Simulation summary

compound & space group & system & functional & remark & result & experiment \\
\hline
AgI & F-43m, cubic & - & r²SCAN & - & electronic part of the relative permittivity (εel) 4.63 & electronic permittivity 4.9 (zincblende) \\
LiFePO4 & Pnma, orthorhombic & DFT+U geometry obtained with the r2SCAN functional & r2SCAN0 & - & calculated energy gap 5.36 eV & - \\
Heusler Ni2VSn & Fm-3m & - & vdW-DF2 & in its own antiferromagnetic order & magnetic moment 0.00 μB per atom & - \\
coloradoite (HgTe) & - & - & PBE & - & B0 34 GPa & bulk modulus 42.3 GPa \\
CuH & P63mc & - & vdW-DF3-opt2 & - & B0 112 GPa & bulk modulus 72.5 GPa (298 K, DAC XRD compression) \\
Rb2Zn3(SeO3)4 & P21/c, monoclinic & - & HSE06 & - & average volume per atom 18.4 Å^3/atom & volume 17.32 Å³/atom (293 K, diffraction) \\
α-CoI2 & P-3m1 & - & r²SCAN & in its own antiferromagnetic order & magnetic moment 0.00 μB per atom & - \\
chalcopyrite CuGaSe2 & - & - & AM05 & - & B0 68 GPa & bulk modulus 71 GPa (chalcopyrite) \\
delta-TiH2 & Fm-3m & - & revPBE+D3 & - & average volume per atom 6.7 Å^3/atom & volume 7.25 Å³/atom (diffraction) \\
KIO4 & I41/a, tetragonal & - & PBE+D3 & - & static k value 6.1 & static permittivity 5.09 (scheelite structure, polycrystal, 298 K) \\
Cr3Si & Pm-3n, cubic & - & r²SCAN & - & unit-cell parameter a 4.509 Å & a = 4.555 Å (A15) \\
HfPtSn & F-43m & on the r2SCAN structure & RPA & - & E_coh 6.13 eV atom⁻¹ & - \\
Sn2P2Se6 & P21/c, monoclinic & - & RPBE & it relaxed far from the starting structure & calculated energy gap 2.00 eV & band gap 1.73 eV (single crystal) \\
full-Heusler Ni2HfSn & - & - & r2SCAN0 & - & T_Debye 323 K & Debye temperature 280 K (Heusler) \\
Cu2ZnGeSe4 & I-4 & on the r2SCAN structure & r2SCAN's gap plus its shift to 300 K, by r2SCAN's harmonic phonons, and in part a learned potential's expansion of a structure that it relaxed and DFT didn't & - & calculated energy gap 0.25 eV & band gap 1.38 eV (powder, diffuse reflectance) \\
Ba2YCu3O7 & Pmmm, orthorhombic & - & BEEF-vdW, Reuss's bound, as under hydrostatic pressure & - & B0 97 GPa & bulk modulus 125 GPa (adiabatic; optimal oxygen content, O7-δ) \\
face-centered cubic Ir & - & - & optB86b-vdW & - & second-order elastic constant C33 610 GPa; second-order elastic constant C44 267 GPa; second-order elastic constant C66 267 GPa & C44 270 GPa (0 K) \\
Ta2NiS5 & Cmcm, orthorhombic & - & PBEsol & - & E_f -0.98 eV atom⁻¹ & - \\
CdMoTeO6 & P-421m, tetragonal & - & r²SCAN & - & E_f -1.64 eV atom⁻¹ & - \\
HoRh2 & Fd-3m, cubic & - & revPBE & - & average volume per atom 18.0 Å^3/atom & volume 17.06 Å³/atom (diffraction) \\
Co2B & I4/mcm, tetragonal & - & vdW-DF-cx & - & unit-cell parameter a 4.918 Å; unit cell dimension c 4.205 Å & a = 5.006 Å (295 K, powder XRD) \\
rock-salt NaF & Fm-3m, cubic & - & r²SCAN & - & E_f -2.94 eV atom⁻¹ & formation enthalpy -569 kJ/mol (standard enthalpy) \\
beta-SrCN2 & - & based on the r2SCAN crystal structure & QSGW & - & calculated energy gap 6.72 eV & - \\
tetragonal BiOCl & P4/nmm, tetragonal & - & LDA & without LO-TO splitting & highest optical phonon frequency at Γ 477 cm-1 & - \\
ErSi & Cmcm & - & PBE & - & average volume per atom 21.0 Å^3/atom & volume 20.49 Å³/atom (diffraction) \\
AuI & P42/ncm, tetragonal & - & HSE06 & - & E_f -0.15 eV atom⁻¹ & formation enthalpy 0 eV/atom (powder, 298.15 K, evaluated thermochemical table) \\
gamma′-Ni3Al & Pm-3m, cubic & - & PBE & - & μ_spin(Ni) 0.28 μ_B & ordered moment 0.075 μB (cubic Cu3Au type (L1_2), for Ni, magnetisation) \\
MnPd & Pm-3m, cubic & - & AM05 & - & average volume per atom 13.8 Å^3/atom & volume 15.63 Å³/atom (diffraction) \\
alpha-Bi2O3 & - & - & r2SCAN+rVV10 & - & compressional wave velocity vp 3.43 km s⁻¹; shear wave velocity 1.87 km s⁻¹; T_Debye 240 K & Debye temperature 316 K (α) \\
pyrite-type PtAs2 & - & - & OFR2 & - & polycrystalline shear modulus G 94.3 GPa; E (polycrystalline average) 234 GPa; Poisson's ratio (polycrystalline average) 0.243; second-order elastic constant C11 320 GPa; second-order elastic constant C12 67.7 GPa; second-order elastic constant C13 67.7 GPa & - \\
Mg4Nb2O9 & P-3c1 & - & LDA & - & average volume per atom 10.4 Å^3/atom & volume 10.79 Å³/atom (diffraction) \\
triclinic CuWO4 & P-1, triclinic & - & PBE & - & μ_spin(Cu) 0.56 μ_B & ordered moment 0.67 μB (for Cu) \\